r2SCAN+rVV10 gives Hg<sub>8</sub>ReAs<sub>7</sub>P<sub>8</sub> [P1] an atomic volume of 23.6 Å³/atom.
DFT (r2SCAN) predicts that Pt15B16As [Cm] (no spin) has an atomic volume of 11.9 Å³/atom.
r2SCAN+rVV10 predicts that Mg24Zn7MnTe32 [P-43m] has an atomic volume of 32.1 Å³/atom.
r2SCANh predicts that Sn<sub>3</sub>Te<sub>4</sub> [R-3m] has an atomic volume of 32.6 Å³/atom.
r2SCAN+rVV10 predicts that Bi<sub>32</sub>PbCa<sub>15</sub>O<sub>64</sub> [C2/m] has an atomic volume of 17.0 Å³/atom.
r2SCAN+rVV10 gives ZnAuSr<sub>2</sub> [Amm2] an atomic volume of 29.7 Å³/atom.
DFT (r2SCAN) predicts that BeHgSi2P4 [I-4] has an atomic volume of 18.8 Å³/atom.
DFT (r2SCAN) predicts that InGa3Se4 [P63mc] has an atomic volume of 26.9 Å³/atom.
DFT (r2SCAN) gives AlPtTi<sub>2</sub> [I4/mmm] an atomic volume of 15.8 Å³/atom.
DFT (r2SCAN) gives chalcopyrite CdGeAs2 [I-42d] an atomic volume of 25.3 Å³/atom.
DFT (r2SCAN) predicts that Ta<sub>2</sub>Sc<sub>2</sub>C<sub>3</sub> [C2/m] has an atomic volume of 13.5 Å³/atom.
r2SCAN+U+rVV10 predicts that VTiO<sub>4</sub> [Pc] has an atomic volume of 10.0 Å³/atom.
DFT (r2SCAN) predicts that Cd2TiO4 [Fd-3m] has an atomic volume of 13.0 Å³/atom.
DFT (r2SCAN) predicts that Mg7In4 [P-6m2] has an atomic volume of 23.4 Å³/atom.
DFT (r2SCAN) gives SnHgAg<sub>2</sub>Te<sub>2</sub>S<sub>2</sub> [C2] an atomic volume of 28.9 Å³/atom.
DFT (r2SCAN) predicts that Li3TlCl6 [R3] has an atomic volume of 21.2 Å³/atom.
DFT (r2SCAN) gives Ni5Be3 [Cmmm] an atomic volume of 9.2 Å³/atom.
r2SCAN+rVV10 predicts that Bi<sub>16</sub>CuMg<sub>7</sub>Ca<sub>16</sub> [P1] has an atomic volume of 30.4 Å³/atom.
DFT (r2SCAN) gives HoScO3 [Pnma] an atomic volume of 12.1 Å³/atom. Experiment gives HoScO3 (Pnma) a volume of 12.26 Å³/atom (diffraction).
DFT (r2SCAN) predicts that Tm<sub>3</sub>S<sub>2</sub> [R-3m] has an atomic volume of 22.6 Å³/atom.
r2SCAN+rVV10 predicts that TiSc<sub>2</sub>O<sub>5</sub> [Cmc2<sub>1</sub>] has an atomic volume of 12.4 Å³/atom.
DFT (r2SCAN) predicts that HfTa3B4 [Pmm2] has an atomic volume of 11.6 Å³/atom.
DFT (r2SCAN) predicts that VTi<sub>2</sub>ZrC<sub>4</sub> [Cmmm] has an atomic volume of 10.5 Å³/atom.
DFT (r2SCAN) predicts that GaTlTe<sub>2</sub> [I4/mcm] has an atomic volume of 31.8 Å³/atom. As measured, it has a volume of 30.48 Å³/atom (diffraction).
r2SCAN+rVV10 predicts that AlCuEr<sub>2</sub> [Fm-3m] has an atomic volume of 21.4 Å³/atom.
r2SCAN+rVV10 predicts that CrCuP<sub>2</sub>Te<sub>6</sub> [C2] has an atomic volume of 27.7 Å³/atom.
DFT (r2SCAN) predicts that LiTaO2 [P63/mmc] has an atomic volume of 9.5 Å³/atom.
vdW-DF3-opt2 gives Bi<sub>2</sub>Pb<sub>2</sub>Te<sub>5</sub> [P-3m1] an atomic volume of 34.5 Å³/atom.
DFT (r2SCAN) gives NiZrSb [F-43m] an atomic volume of 19.0 Å³/atom.
DFT (r2SCAN) gives AlHoO<sub>3</sub> perovskite an atomic volume of 10.1 Å³/atom. Experimentally, it has a volume of 10.17 Å³/atom (diffraction).
DFT-PBEsol gives CaYNi2Ge2 [P-3m1, trigonal] an atomic volume of 18.1 Å³/atom.
DFT (r2SCAN) predicts that Al<sub>2</sub>GeS [P-4m2] has an atomic volume of 21.9 Å³/atom.